Computed values

trigonal vanadium(IV) selenide (P-3m1) / PBE+D3(BJ) / cell volume per atom 18.8 Å³ per atom
trigonal ordered MgS0.5Te0.5 (P3m1), (11-20) biaxial strain, ε = +2% / GW (G0W0@LDA) / calculated bandgap 2.33 eV
MnGaSe2Br (P2/m) / LDA (remark: not the ground state) / cell volume per atom 22.5 Å³ per atom
beta-disodium disulfide, (0001) biaxial strain, ε = +2% / PBE (remark: doubtful) / directionally averaged hole effective mass (harmonic mean) 1.034 m0
hexagonal In2GaAlO6 (P-6m2) / TPSS / calculated Eg (direct) 2.146 eV
hexagonal InGaSeTe (P-6m2) / PBE+D3(BJ) / calculated Eg (direct) 0.289 eV
orthorhombic PbSiCSn (Pmm2), same cell size and shape as GeSiCSn / PBE+SOC / density of states within about 0.2 eV of the Fermi energy 0.255 states/eV per atom / average vF 8.478 10⁵ m/s
tetragonal tantalum monoarsenide (I41md) / PBEsol / bulk modulus B 191 GPa
monoclinic ScGa2AlO6 (Cm), (001) biaxial strain, ε = +4.5% / MACE-MPA-0 (machine-learned potential) / cell volume per atom 11.9 Å³ per atom
MgSiP2 (I-42d), on the lattice of MgSiAs2 / PBEsol / lowest ω_opt(Γ) (< 0 if imaginary) 132.2 cm⁻¹ / direction-averaged optical dielectric constant 9.145 / polarization-averaged long-wavelength refractive index 3.024 [expt.: unstrained MgSiP2 (I-42d): electronic permittivity 7.423 (single crystal, in the basal plane, ellipsometry)]
triclinic lithium manganese dioxide (P-1), (001) biaxial strain, ε = -1.5% / HSE06 / total magnetic moment per atom 0.00 μ_B/atom
monoclinic SnSi2O6 (C2) / rSCAN (remark: doubtful: it includes the strain energy of another functional's geometry) / formation energy -2.45 eV atom⁻¹